First-principles data

## iridium(III) bromide (IrBr₃) (C2/m)
HSE results
calculated direct band gap: 2.84 eV

## thallium thiocyanate (TlSCN) (Pbcm)
HSE results
calculated direct band gap: 2.89 eV

## LaAlNb2O8 (P-3m1)
HSE results
calculated direct band gap: 5.86 eV

## sodium hexafluoroantimonate (NaSbF₆) (R3̄)
HSE results
calculated direct band gap: 7.81 eV

## PbBiO₂Cl (Cmcm)
HSE results
calculated direct band gap: 3.09 eV
measured: optical gap 2.45 eV (at an unstated temperature, by diffuse reflectance, on a powder)

## ordered LiBr₁.₅Cl₀.₅O₂ (P1)
HSE results
calculated direct band gap: 2.88 eV

## Rb₂NaP (Cmcm)
HSE results
calculated direct band gap: 0.83 eV
crystal density: 2.58 g cm⁻³
decomposition energy ΔEd (compound minus competing phases): 42 meV/atom

## CsLi(N3)2 (I-42d)
HSE results
calculated direct band gap: 5.84 eV

## samarium oxysulfide (Sm₂O₂S) (P3̄m1)
r²SCAN results
remark: 4f levels left out
calculated direct band gap: 3.80 eV

## Sr₂GeSe₄ (P2₁)
HSE results
calculated direct band gap: 2.60 eV
measured: Sr2GeSe4 (Ama2): band gap 2.0 eV (optical)

## LiVMo₃O₁₂ (P1)
HSE results
calculated direct band gap: 3.38 eV

## Rb2WO4 (C2/m)
HSE results
calculated direct band gap: 6.32 eV
calculated band gap in the presence of spin-orbit coupling: 6.18 eV

## Na2B2O3(OH)2 (P2/c)
HSE results
calculated direct band gap: 6.39 eV
crystal density: 2.27 g cm⁻³
decomposition energy ΔEd (compound minus competing phases): 45 meV/atom

## Tl₃BiBr₆ (P4₂/m)
HSE results
calculated direct band gap: 3.36 eV

## CuZrTaS5 (Cmc21)
HSE results
calculated direct band gap: 0.66 eV

## HgGa₄As₄Se (R3m)
HSE results
calculated direct band gap: 0.99 eV

## Sr₂BeSb₂ (Ibam)
HSE results
calculated direct band gap: 1.20 eV

## calcium hydride chloride (CaHCl) (P6₃/mmc)
HSE results
calculated direct band gap: 4.90 eV

## AlVO4 (Fd-3m)
HSE results
calculated direct band gap: 4.52 eV

## CdInBr3 (Pnma)
HSE results
calculated direct band gap: 2.91 eV

## ZnGeAsP (Cc)
HSE results
calculated direct band gap: 1.63 eV
crystal density: 4.73 g cm⁻³
decomposition energy ΔEd (compound minus competing phases): 3 meV/atom

## LiInSi₂As₄ (I4̄)
HSE results
calculated direct band gap: 1.77 eV

## KNaB2O4 (C2)
HSE results
calculated direct band gap: 6.04 eV

## Zn(OH)F (R3m)
HSE results
calculated direct band gap: 5.17 eV